Calculated properties

1. delafossite AgInO2, +2.4% uniaxial deformation along [1-100]: LDA (remark: without LO-TO splitting) top zone-centre optical mode 622 cm^-1 [expt.: unstrained AgInO2 (3-layer polytype, R-3m): highest zone-centre phonon = 614 cm⁻¹ (powder, Raman)]
2. In2GaAlSb4 [P3m1]: PBEsol (remark: without LO-TO splitting) top zone-centre optical mode 308 cm^-1
3. tin selenide (SnSe2) [R-3m], external pressure of 6 GPa: LDA (remark: without LO-TO splitting) top zone-centre optical mode 251 cm^-1
4. Ba-Mn-Sn compound BaMn2Sn2 [I4/mmm]: PBEsol (remark: without LO-TO splitting) top zone-centre optical mode 213 cm^-1
5. Sr2GeSe4 [P2_1/m]: r2SCAN (remark: without LO-TO splitting) top zone-centre optical mode 296 cm^-1
6. Ni2PtMn [P4/mmm]: SOGGA (remark: without LO-TO splitting) top zone-centre optical mode 272 cm^-1
7. Li2TlAsBr6 [R-3]: PET-OMat-S (machine-learned potential) (remark: without LO-TO splitting) top zone-centre optical mode 263 cm^-1
8. CaAuZn2Sn [I4mm]: SevenNet-l3i5 (machine-learned potential) (remark: without LO-TO splitting) top zone-centre optical mode 151 cm^-1
9. Ba2LaO3F [P4/nmm]: PBEsol (remark: without LO-TO splitting) top zone-centre optical mode 555 cm^-1
10. MgVI4 [R-3m], +3.6% uniaxial strain along [11-20], other dimensions held: rVV10 (remark: without LO-TO splitting) top zone-centre optical mode 258 cm^-1
11. strontium aluminum zinc silicide (SrAlZn2Si2) [P-3m1]: PBEsol (remark: without LO-TO splitting) top zone-centre optical mode 270 cm^-1
12. InCuHgSiS4 [I-4]: PBEsol (remark: without LO-TO splitting) top zone-centre optical mode 495 cm^-1
13. Sn2AsI [R-3m], lattice fixed to that of Pb2AsI: PET-OMAD-S (machine-learned potential) (remark: without LO-TO splitting) top zone-centre optical mode 113 cm^-1
14. zirconium titanium sulfide (Zr3TiS8) [R-3m]: rVV10 (remark: without LO-TO splitting) top zone-centre optical mode 322 cm^-1
15. lanthanum aluminum tantalum oxide (LaAlTa2O8) [Cmmm]: PBEsol (remark: without LO-TO splitting) top zone-centre optical mode 810 cm^-1
16. yttrium zirconium fluoride (YZrF6) [Fm-3m], +1.5% uniaxial deformation along [110]: PET-OMAD-S (machine-learned potential) (remark: without LO-TO splitting) top zone-centre optical mode 572 cm^-1
17. titanium sulfide (Ti2S) [P-3m1]: r2SCAN (remark: without LO-TO splitting) top zone-centre optical mode 389 cm^-1
18. ScRu2GeP [I4mm]: r2SCAN (remark: without LO-TO splitting) top zone-centre optical mode 433 cm^-1
19. quartz-type GeO2, +0.8% uniaxial deformation along [1-100]: PBEsol (remark: without LO-TO splitting) top zone-centre optical mode 904 cm^-1 [expt.: unstrained GeO2 (P3121): highest zone-centre phonon = 960 cm⁻¹ (Raman)]
20. Ti-Nb-Au compound TiNbAu [P4/nmm], +2.4% uniaxial deformation along [100]: PBEsol (remark: without LO-TO splitting) top zone-centre optical mode 246 cm^-1
21. SrClI [P4/nmm], lattice fixed to that of SrBrI: PBEsol (remark: without LO-TO splitting) top zone-centre optical mode 181 cm^-1
22. Zn2SnSiAs4 [I-42m]: r2SCAN (remark: without LO-TO splitting) top zone-centre optical mode 407 cm^-1
23. CaY2GeO6 [R-3]: HSE06 (remark: without LO-TO splitting) top zone-centre optical mode 689 cm^-1
24. In3AlAs2Sb2 [Pmm2], +2% uniaxial deformation along [010]: r2SCAN (remark: without LO-TO splitting) top zone-centre optical mode 319 cm^-1